First-principles data

compound, symmetry, system, method, result, measured
cubic cadmium fluoride, -, -, GGA-PBEsol, cell volume per atom 13 Å3/atom, volume 13.03 Å³/atom (diffraction)
omeiite (OsAs2), -, -, GGA-PBE, ΔEf -0.2 eV/atom, -
Li2ZnGe, #216, at the r2SCAN geometry, PBE0, calculated Eg (direct) 1.86 eV, -
CsInTe2, #15, -, RPBE, cell volume per atom 49 Å3/atom, "volume 42.56 Å³/atom (293 K, diffraction)"
HoIr2, Fd-3m, -, GGA-PBEsol, ΔEf -0.8 eV/atom, -
YCd4O(BO3)3, #8, at the r2SCAN geometry, PBEsol with its own U and V, calculated Eg 2.0 eV, -
bismuth thiophosphate (BiPS4), #73, r2SCAN+rVV10 optimized structure, G0W0 from HSE06, calculated Eg 2.7 eV, -
Zr5Ge3, P63/mcm, -, r2SCAN meta-GGA, ΔEf -0.9 eV/atom, -